Computed values

* BiRhI6 (C2), -2.25% uniaxial strain along [100], other dimensions held: r2SCAN+D3(BJ) calculated direct gap E_g,dir 1.410 eV
* LiNbO3-type O₃SnZn, +1.5% uniaxial deformation along [11̄00]: HSE06 calculated direct gap E_g,dir 3.068 eV [measured: unstrained O3SnZn (R3c): band gap = 3.4 eV]
* Te (P3121): HSE06 calculated direct gap E_g,dir 1.034 eV [measured: band gap = 0.32 eV (trigonal, quoted from earlier literature)]
* NaScTe₂ (No. 113): DD-r2SCANH calculated direct gap E_g,dir 1.461 eV
* uzonite (As₄S₅), under an applied pressure of 1 GPa: rVV10 calculated direct gap E_g,dir 1.573 eV
* ZnCN2 (R-3m), -2.4% biaxial strain in the (11-20) plane: B3LYP calculated direct gap E_g,dir 5.106 eV
* NOP (No. 24), biaxial ε_∥ = +2%, (010) plane: mTASK calculated direct gap E_g,dir 7.477 eV
* GaAl2N3 (P-3m1), +1.2% shear strain between [0001] and [1-100]: HSE06 calculated direct gap E_g,dir 5.474 eV [measured: GaAl2N3 (alloy, P63mc): band gap = 4.87 eV (film, optical transmittance and reflectance)]